| Formula | Symmetry | System | experiment | Theory | Remark | Calculated bandgap [eV] |
|---|---|---|---|---|---|---|
| BaC2CaO6 | R3m, No. 160 | - | - | HSE06 | - | 6.0 |
| Ruddlesden-Popper Ba2PbO4 | I4/mmm | - | band gap = 1.7 eV (tetragonal, powder) | HSE06 | - | 2.5 |
| Ge3Hf3Pt2 | Cmcm, No. 63 | - | - | r²SCAN | - | 0.0 |
| TlPrTe2 | R-3m | - | - | HSE06 | 4f levels left out | 1.1 |
| Na5Se4Tl | I222, No. 23 | - | - | HSE06 | - | 2.1 |
| Sr3Er2O6 | R-3c | - | - | r²SCAN | 4f levels left out | 4.3 |
| O6Sr3W | Fm-3m, No. 225 | - | - | HSE06 | - | 4.3 |
| CaCl2Hf3Se6 | R-3m, No. 166 | - | - | r²SCAN | - | 1.1 |
| KS2Y | R-3m, No. 166 | - | KS2Y (R-3m): optical gap = 4.01 eV (at room temperature, from photoluminescence excitation spectra, on an Eu-doped single crystal) | HSE06 | - | 3.3 |
| Re2SiAs2 | P-4c2 | - | - | HSE06 | - | 0.9 |
| F2V | Pa-3, No. 205 | - | - | r2SCAN+U+rVV10 | - | 2.9 |
| CsO6Pb3 | C2/m, No. 12 | nonmagnetic calculation | - | r²SCAN | - | 0.0 |
| AgCd2InSe4 | Pmn2_1, No. 31 | - | - | HSE06 | - | 1.3 |
| GaIrSr | Imma, No. 74 | nonmagnetic calculation | - | r²SCAN | - | 0.0 |
| Sc2MnOs | Fm-3m | - | - | r²SCAN | - | 0.0 |
| LiInGeO4 | Pnma | - | - | r²SCAN | - | 3.2 |
| BCs2F6Na | Amm2, No. 38 | - | - | r²SCAN | - | 6.8 |
| NaInTe2 | I4/mcm | - | - | HSE06 | - | 1.3 |
| La2CoRuO6 | R-3 | - | - | r2SCAN+U | - | 0.4 |
| Bi2Br7Cs | Pnma, No. 62 | - | - | HSEsol | - | 3.2 |
| HKO3Si | P2_1, No. 4 | - | - | r2SCAN+rVV10 | - | 5.3 |
| CaPdO3 | R-3 | - | - | HSE06 | - | 3.1 |
| GdNb3Te6 | Cm, No. 8 | - | - | r²SCAN | - | 0.3 |
| Au3Ca2Sn3Zr | Imm2, No. 44 | - | - | r²SCAN | - | 0.0 |